Li$_{2}$CeAs$_{2}$ (P$\bar{3}$m1, trigonal) was studied in the Hubbard-I limit (on PBEsol, with multiplets scaled to measurement), where its f-ion valence in the Hubbard-I approximation equals 3 and its valence-band-to-f charge-transfer energy in the Hubbard-I approximation equals 4.8 eV.
Within the Hubbard-I limit (on PBEsol, with multiplets scaled to measurement), NaEuBO$_{3}$ (C2/m, monoclinic) is found to have a f-ion valence in the Hubbard-I approximation of 2.
Within the Hubbard-I limit (on PBEsol, with multiplets scaled to measurement), Ba$_{2}$EuO$_{3}$ (R$\bar{3}$m, rhombohedral) is found to have a f-ion valence in the Hubbard-I approximation of 2.
EuCN$_{2}$ (Pnnm, orthorhombic) was studied in the Hubbard-I limit (on PBEsol, with multiplets scaled to measurement), where its f-ion valence in the Hubbard-I approximation equals 2.
Within the Hubbard-I limit (on PBEsol, with multiplets scaled to measurement), TmAg₄Zn (Cmc2₁, No. 36) is found to have a f-ion valence in the Hubbard-I approximation of 3 and a valence-band-to-f charge-transfer energy in the Hubbard-I approximation of 1.3 eV.
Within the Hubbard-I limit (on PBEsol, with multiplets scaled to measurement), Cs2KCeI6 (Fm-3m) is found to have a f-ion valence in the Hubbard-I approximation of 3 and a valence-band-to-f charge-transfer energy in the Hubbard-I approximation of 4.7 eV.
Within the Hubbard-I limit (on PBEsol, with multiplets scaled to measurement), Yb2O3 (P-3m1) is found to have a f-ion valence in the Hubbard-I approximation of 3 and a valence-band-to-f charge-transfer energy in the Hubbard-I approximation of 4.1 eV.
Within the Hubbard-I limit (on PBEsol, with multiplets scaled to measurement), SmAg₅Sb₂ (P4/nmm, No. 129) is found to have a f-ion valence in the Hubbard-I approximation of 3 and a valence-band-to-f charge-transfer energy in the Hubbard-I approximation of 1.1 eV.
Eu$_{2}$NBr (P6$_{3}$/mmc, hexagonal) was studied in the Hubbard-I limit (on PBEsol, with multiplets scaled to measurement), where its f-ion valence in the Hubbard-I approximation equals 2.
Within the Hubbard-I limit (on PBEsol, with multiplets scaled to measurement), SmBiO (P4/nmm, tetragonal) is found to have a f-ion valence in the Hubbard-I approximation of 3 and a valence-band-to-f charge-transfer energy in the Hubbard-I approximation of 2.3 eV.
Within the Hubbard-I limit (on PBEsol, with multiplets scaled as the lanthanides' are), U$_{4}$CN$_{3}$ (Pm$\bar{3}$m, cubic) is found to have a f-ion valence in the Hubbard-I approximation of 4 and a valence-band-to-f charge-transfer energy in the Hubbard-I approximation of 0.9 eV.
Within the Hubbard-I limit (on PBEsol, with multiplets scaled to measurement), Ra$_{3}$Pr$_{4}$O$_{9}$ (R3, rhombohedral) is found to have a f-ion valence in the Hubbard-I approximation of 3 and a valence-band-to-f charge-transfer energy in the Hubbard-I approximation of 5.5 eV.